{"formula": "YScTa2O8", "sg": "No. 3", "case": "+1.5% biaxial strain in the (001) plane", "xc": "SevenNet-0 (machine-learned potential)", "energy relative to the unstrained cell [meV/atom]": 4.122, "mean in-plane stress, positive in tension [GPa]": 3.433}
{"formula": "WC-type NbN", "sg": "P-6m2", "case": "-1% uniaxial strain along [0001]", "lab value": "unstrained NbN (P-6m2): volume = 10.44 Å³/atom (diffraction)", "xc": "LDA", "volume [Å³/atom]": 10.4}
{"formula": "Ge2Sc2Se5", "sg": "No. 164", "xc": "rev-vdW-DF2", "volume [Å³/atom]": 23.5}
{"formula": "Cu3ISn2N", "sg": "No. 160", "case": "on the lattice of Ni3ISn2N", "xc": "PBEsol", "density of states within about 0.2 eV of the Fermi level [states/eV per atom]": 0.524}
{"formula": "Mn2PtNi5", "sg": "P4/mmm", "xc": "SevenNet-l3i5 (machine-learned potential)", "shear modulus (Hill average) [GPa]": 67.62, "Young's modulus (Hill average) [GPa]": 179.8, "elastic constant C11 [GPa]": 295.2, "elastic constant C12 [GPa]": 94.06, "elastic constant C13 [GPa]": 144.0, "elastic constant C33 [GPa]": 229.0}
{"formula": "Pd5PtGeSi2", "sg": "No. 38", "case": "on the lattice of Pd5NiGeSi2", "xc": "BLYP", "density of states within about 0.2 eV of the Fermi level [states/eV per atom]": 0.217}
{"formula": "HgMnSeTe", "sg": "P3m1", "xc": "PBE0", "largest spin moment on one atom [μB]": 4.513}
{"formula": "Y2TaNbO8", "sg": "No. 5", "case": "+3% uniaxial strain along [010], other dimensions held", "xc": "HSE06@PBE", "theoretical band gap [eV]": 5.67}
{"formula": "Zr4Ir7Co", "sg": "No. 12", "xc": "PBEsol", "density of states within about 0.4 eV of the Fermi level [states/eV per atom]": 1.000}
{"formula": "Li2TaNbO6", "sg": "R-3", "xc": "SevenNet-l3i5 (machine-learned potential)", "lowest optical phonon at the zone centre (negative if imaginary) [cm⁻¹]": -99.74}
{"formula": "Al3P2As", "sg": "Imm2", "xc": "PET-OMat-S+D3(BJ) (machine-learned potential)", "lowest optical phonon at the zone centre (negative if imaginary) [cm⁻¹]": 103.0}
{"formula": "CaSc2Si2", "sg": "No. 99", "xc": "PET-OMAD-S (machine-learned potential)", "shear modulus (Hill average) [GPa]": 9.80, "Young's modulus (Hill average) [GPa]": 27.10, "elastic constant C11 [GPa]": 85.41, "elastic constant C12 [GPa]": 2.28, "elastic constant C13 [GPa]": 33.17, "elastic constant C33 [GPa]": 41.66}
{"formula": "FeZnO2", "sg": "P-6m2", "case": "on the lattice of MnZnO2", "xc": "LDA", "density of states within about 0.2 eV of the Fermi level [states/eV per atom]": 0.666, "mean Fermi velocity [10⁵ m/s]": 1.951, "spin polarisation near the Fermi level [%]": -93.02, "largest spin moment on one atom [μB]": 3.469}
{"formula": "LaPt3B", "sg": "P6/mmm", "case": "+1.6% biaxial strain in the (0001) plane", "xc": "PBEsol", "density of states within about 0.2 eV of the Fermi level [states/eV per atom]": 0.552, "energy relative to the unstrained cell [meV/atom]": 7.055, "mean in-plane stress, positive in tension [GPa]": 4.066}
{"formula": "B2 AuZn", "sg": "Pm-3m", "xc": "PBEsol", "remark": "without LO-TO splitting", "highest zone-center phonon frequency [cm-1]": 146}
{"formula": "ordered Sc0.5In0.5N", "sg": "No. 12", "xc": "PET-MAD-S 1.6 (machine-learned potential)", "lowest optical phonon at the zone centre (negative if imaginary) [cm⁻¹]": 120.3}